compound & symmetry & case & theory & remark & result & experimental value \\
\hline
tetragonal FrRb$_2$TaTe$_4$ & P$\bar{4}$2m, tetragonal & P222 chemical order, 67% hetero-pairs & DFT-PBEsol & - & computed E$_g$ 1.36 eV & - \\
triclinic C$_4$H$_{12}$F$_4$O$_2$S$_2$Sn$_2$ & P$\bar{1}$, triclinic & 3 GPa & DFT (LDA) & - & computed minimum vertical band gap 3.841 eV & - \\
tetragonal FeNi$_2$Ga & P4/mmm, tetragonal & - & PBEsol+SOC & - & electronic DOS in a window of about ±0.2 eV centered on the Fermi energy 0.915 states/eV per atom; maximum local spin moment 2.398 μ_B; max. abs. orbital moment on a single atom 0.088 μ_B & - \\
Ti3WCo2Ge3 & Amm2 & - & hybrid DFT (HSE06) & - & cell volume per atom 14.1 Å^3/atom & - \\
Ni2PdCuIn8 & P422 & - & hybrid DFT (HSE06) & - & computed E$_g$ 0.00 eV & - \\
monoclinic Co$_2$Ru$_4$Ni$_6$Cu$_3$ & C2/m, monoclinic & -0.75% uniaxial deformation along [010] & DFT-PBEsol & - & a-axis length 4.432 Å; unit cell dimension b 7.610 Å; lattice constant c 10.16 Å; calculated density 10.32 g/cm^3; mean distance to the closest neighbouring atom 2.494 Å; minimum distance from Co to its nearest neighbors 2.494 Å & - \\
hexagonal Ru$_7$Pt & P$\bar{6}$m2, hexagonal & - & DFT (LDA) & - & electronic DOS in a window of about ±0.2 eV centered on the Fermi energy 0.865 states/eV per atom & - \\
rhombohedral Sn$_7$S$_6$Te & R$\bar{3}$m, rhombohedral & at the lattice parameters of Pb$_7$S$_6$Te & DFT (r2SCAN) & - & computed E$_g$ 0.00 eV & - \\
rhombohedral V$_2$Mn$_3$Co & R$\bar{3}$m, rhombohedral & - & DFT (r2SCAN) & - & computed E$_g$ 0.00 eV & - \\
MnFe3Co2 & Pm & - & v2-sregTM & - & magnetic moment 2.19 μ_B/atom & - \\
L12 CoPt$_3$ & - & - & DFT (r2SCAN) & doubtful: the run may have ended in a false, metastable or unconverged electronic or spin state & magnetic moment 0.84 μ_B/atom & saturation moment per atom = 0.7 μB \\
monoclinic Cu$_2$HgSiSeTe$_3$ & Cm, monoclinic & Cm chemical order, 50% hetero-pairs & hybrid DFT (HSE06) & - & computed E$_g$ 0.00 eV & - \\
tetragonal Hf$_4$N$_2$O$_5$ & I4cm, tetragonal & - & HISS & - & computed minimum vertical band gap 4.922 eV; m$_h$* (harmonic average over directions) 1.591 m_0; isotropic shear modulus μ (Hill approximation) 135.0 GPa; polycrystalline Young's modulus (Hill) 344.2 GPa; elastic stiffness constant C$_{11}$ 498.1 GPa; elastic stiffness constant C$_{12}$ 141.6 GPa & - \\
cubic Sc$_2$Ti$_6$N & Fm$\bar{3}$m, cubic & +1.5% uniaxial deformation along [001] & DFT (r2SCAN) & - & electronic DOS in a window of about ±0.2 eV centered on the Fermi energy 1.212 states/eV per atom; strain energy E$_s$ 0.561 meV/atom; uniaxial normal stress (compression negative) 0.716 GPa & - \\
Zr3Ru2Pt & P4/mmm & +1% biaxial strain in the (001) plane & DFT (r2SCAN) & - & electronic DOS in a window of about ±0.2 eV centered on the Fermi energy 0.649 states/eV per atom; ⟨σ$_∥$⟩ (tension positive) 1.837 GPa & - \\
tetragonal Sc$_5$Cu$_4$Al & P4/mmm, tetragonal & +4.5% axial strain along [100] at fixed cross-section & DFT (r2SCAN) & - & mean distance to the closest neighbouring atom 2.848 Å; minimum distance from Cu to its nearest neighbors 2.816 Å; maximum first-shell Cu–neighbour separation r$_{max}$ 2.874 Å & - \\